marcasite-type RuSb2, +1.5% equibiaxial strain in (100) by DFT-HSE06 → theoretical lowest direct band-gap energy E_dir 1.234 eV; vs experimental value: unstrained RuSb2 (orthorhombic marcasite-type, Pnnm): smallest direct gap 0.79 eV (single crystal, along c, infrared reflectivity)
orthorhombic HfO2 in Pca21, -3.6% biaxial strain parallel to (001), zero out-of-plane strain by HSE06@PBE → theoretical lowest direct band-gap energy E_dir 6.389 eV; vs experimental value: unstrained HfO2 (monoclinic, P21/c): smallest direct gap 5.61 eV (powder, 300 K, diffuse reflectance)
zinc-blende BP in F-43m, +2.25% biaxial strain parallel to (001), zero out-of-plane strain by GFN1-xTB (tight binding) → lowest q = 0 optical phonon frequency ν_opt (minus sign if imaginary) 744.5 cm-1
rhombohedral Zr3Si3N8 in R3, +2.4% equibiaxial strain in (0001) by HSE06@PBE → theoretical Eg 3.77 eV